Simulation summary

With PET-MAD-S 1.6 (machine-learned potential), we obtain for ordered Cd<sub>0.5</sub>Hg<sub>0.5</sub>Se<sub>0.5</sub>Te<sub>0.5</sub> [R3m] (+2% biaxial strain in the (0001) plane) (remark: without LO-TO splitting) a maximum zone-center phonon frequency (no LO-TO splitting) of 155 cm^-1.

With DFT (PBE), we obtain for a 2D sheet of manganese(II) iodide (remark: without LO-TO splitting) a maximum zone-center phonon frequency (no LO-TO splitting) of 185 cm^-1.

Experiment gives InP (F-43m) a highest zone-centre phonon of 305 cm⁻¹ (zinc blende, single crystal, 300 K, Raman scattering). Calculations on cubic indium phosphide [F-43m] with CHGNet 0.3.0 (machine-learned potential) (remark: without LO-TO splitting) yield a maximum zone-center phonon frequency (no LO-TO splitting) of 192 cm^-1.

With DFT (PBEsol), we obtain for AgAlSeS [I212121] (-1% biaxial strain in the (001) plane) (remark: without LO-TO splitting) a maximum zone-center phonon frequency (no LO-TO splitting) of 422 cm^-1.

With DFT (PBE), we obtain for NaLuO<sub>2</sub> [I4<sub>1</sub>/amd] (+1.5% biaxial strain in the (001) plane) (remark: without LO-TO splitting) a maximum zone-center phonon frequency (no LO-TO splitting) of 441 cm^-1.

With rigid-ion Morse (force field), we obtain for SnGe2O6 [C2] (remark: without LO-TO splitting) a maximum zone-center phonon frequency (no LO-TO splitting) of 1009 cm^-1.

Calculations on B2 ScRu [Pm-3m] with DFT (PBE) (remark: without LO-TO splitting) yield a maximum zone-center phonon frequency (no LO-TO splitting) of 210 cm^-1.

Calculations on TiTaSiGe [Pmm2] with PET-OMat-S (machine-learned potential) (remark: without LO-TO splitting) yield a maximum zone-center phonon frequency (no LO-TO splitting) of 399 cm^-1.

With DFT-LDA, we obtain for Al3As2Sb [P3m1] (remark: without LO-TO splitting) a maximum zone-center phonon frequency (no LO-TO splitting) of 375 cm^-1.

Calculations on HfWSi<sub>4</sub> [F222] with MACE-MPA-0 (machine-learned potential) (remark: without LO-TO splitting) yield a maximum zone-center phonon frequency (no LO-TO splitting) of 343 cm^-1.

Calculations on PbAs<sub>2</sub>Se<sub>2</sub>Te<sub>2</sub> [R-3m] (on the lattice of PbAs2S2Te2) with rVV10 (remark: without LO-TO splitting) yield a maximum zone-center phonon frequency (no LO-TO splitting) of 205 cm^-1.

With WC, we obtain for ordered Si<sub>0.5</sub>Sn<sub>0.5</sub> [Fm-3m] (+1.5% biaxial strain in the (001) plane) (remark: without LO-TO splitting) a maximum zone-center phonon frequency (no LO-TO splitting) of 208 cm^-1.

With MACE-MPA-0 (machine-learned potential), we obtain for Zn3CSe [P3m1] (remark: without LO-TO splitting) a maximum zone-center phonon frequency (no LO-TO splitting) of 325 cm^-1.

With DFT (PBE), we obtain for NiAs-type molybdenum mononitride (-3% uniaxial strain along [1-100]) (remark: without LO-TO splitting) a maximum zone-center phonon frequency (no LO-TO splitting) of 619 cm^-1.

With PET-OMat-S (machine-learned potential), we obtain for MnNiC<sub>2</sub>O<sub>6</sub> [R-3] (remark: without LO-TO splitting) a maximum zone-center phonon frequency (no LO-TO splitting) of 1391 cm^-1.

Measurements on PbTiO3 (tetragonal, P4mm) at ambient pressure find a highest zone-centre phonon of 794 cm⁻¹ (single crystal, A1(LO3) mode, Raman). With DFT (PBE), we obtain for cubic perovskite lead titanate (at 2.5 GPa) (remark: without LO-TO splitting) a maximum zone-center phonon frequency (no LO-TO splitting) of 475 cm^-1.